Calculations on orthorhombic Al1 In1 S2 Se1 [Cmc2_1] with DFT-r2SCAN (remark: doubtful: it includes the strain energy of another functional's geometry) yield a heat of formation of -0.97 eV/atom.
Calculations on Ba2ZnAl [Imm2] (-1.5% biaxial strain in the (100) plane) with DFT-PBEsol yield an average of the two in-plane principal stresses (tension taken as positive) of -1.030 GPa.
With DFT-r2SCAN, we obtain for monoclinic In2 Mg1 S1 Se1 Te2 [Cm] a ΔE relative to the P1 ordered structure (67% unlike pairs) of 11.86 meV per atom.
With DFT-PBEsol, we obtain for CuCoRhF6 [P312] a total magnetic moment per atom of 0.33 Bohr magnetons per atom.
With DFT-r2SCAN, we obtain for TiCr5Al2 [P-4m2] a volumetric mass density of 6.021 g cm⁻³, a cell length a of 4.644 Å, a lattice parameter c of 4.626 Å and a mean distance between the aluminum site and the 12 closest atoms of 2.593 Å.
With PET-OMat-S (machine-learned potential), we obtain for MoCoNi2Si5 [Imm2] a Voigt–Reuss–Hill shear modulus of 49.28 GPa, an E_Hill of 133.9 GPa, a Poisson's ratio from the Hill-averaged bulk and shear moduli of 0.359, a longitudinal acoustic velocity (polycrystalline average) of 6.332 km s⁻¹, a polycrystalline shear wave velocity of 2.970 km s⁻¹ and a Debye temperature derived from elastic moduli of 416.7 K.
With DFT-PBEsol, we obtain for monoclinic Cu2 Pd5 [C2/m] a mean atomic volume of 13.7 Å3/atom.
Calculations on monoclinic Cu2 Ge1 Se3 [Cc] (+0.5% uniaxial strain along [100]) with AM05 yield a theoretical energy gap of 0.00 eV. Experiment gives unstrained Cu2 Ge1 Se3 (Cc) a band gap of 0.81 eV (300 K, optical absorption edge).
Calculations on rhombohedral Al2 Co4 Cr1 Ru1 [R-3m] with DFT-HSE06 (remark: doubtful: the cell isn't fully relaxed) yield a heat of formation of -0.25 eV/atom.
With WC, we obtain for tetragonal Al5 Cu3 Ni1 Rh1 [P4mm] a theoretical energy gap of 0.00 eV.
Calculations on monoclinic Cr1 Hf1 Na1 Te4 [Cm] (spins ferromagnetic) with DFT-HSE06 yield a theoretical energy gap of 0.52 eV.
Calculations on monoclinic Ru1 Se4 [C2/m] (+1.5% biaxial strain in the (001) plane) with r2SCAN+rVV10 yield a near-Fermi-level density of states (DOS, window half-width ≈ 0.2 eV) of 0.268 states/eV per atom, a strain energy of 4.345 meV per atom and an average of the two in-plane principal stresses (tension taken as positive) of 2.239 GPa.
With WC, we obtain for orthorhombic Ba3 Ge4 [Immm] a near-Fermi-level density of states (DOS, window half-width ≈ 0.2 eV) of 0.547 states/eV per atom.
Calculations on monoclinic Lu1 Mn1 O1 Te2 [C2/m] with DFT-HSE06 yield a total magnetic moment per atom of 0.82 Bohr magnetons per atom.
Calculations on La3In2Ga [P-3m1] with DFT-r2SCAN yield a near-Fermi-level density of states (DOS, window half-width ≈ 0.2 eV) of 0.457 states/eV per atom.
With DFT-r2SCAN, we obtain for monoclinic Cu1 Ga1 Hg2 Se4 [Cm] (on the lattice of CuHg2InSe4) a mean nearest-neighbor separation of 2.505 Å and a mean distance between the gallium site and the 4 closest atoms of 2.525 Å.
With rev-vdW-DF2, we obtain for 1T-VTe2 [P-3m1] (no spin) a cell length a of 3.594 Å, a lattice parameter c of 6.572 Å, a volumetric mass density of 6.913 g cm⁻³ and a mean nearest-neighbor separation of 2.687 Å. As measured, VTe2 (CdI2 type, P-3m1) has a = 3.689, c = 6.405 Å.
Calculations on chalcostibite CuSbS2 (-2.4% uniaxial strain along [010]) with M06-2X yield a theoretical energy gap of 4.42 eV. In the lab, unstrained CuSbS2 (Pnma) shows a band gap of 1.5 eV.
With DFT-r2SCAN, we obtain for monoclinic Ni1 S4 Ti2 [C2/m] (at 2 GPa) a near-Fermi-level density of states (DOS, window half-width ≈ 0.2 eV) of 0.291 states/eV per atom.
Calculations on monoclinic S5 Se3 Sn2 Ti1 V1 [Pm] with r2SCAN+D3(BJ) yield a total magnetic moment per atom of 0.11 Bohr magnetons per atom.
With DFT-HSE06, we obtain for rhombohedral Ag1 O3 V1 [R-3] a theoretical minimum vertical band gap of 2.733 eV.
With HSE06+BSE, we obtain for rhombohedral C3H12InN [R3m] a ground-state direct-exciton binding energy of 1.901 eV, an E_opt (first bright exciton) of 4.304 eV and a real part of the complex refractive index at 589 nm with excitonic effects of 1.751.
Calculations on tetragonal Mg1 O6 Sn5 [P4mm] (at 6 GPa) with HSE06@PBE yield a theoretical energy gap of 0.35 eV.
With DFT-HSE06, we obtain for orthorhombic O2 Sc2 Se1 [Immm] (remark: doubtful: it includes the strain energy of another functional's geometry) a heat of formation of -3.18 eV/atom.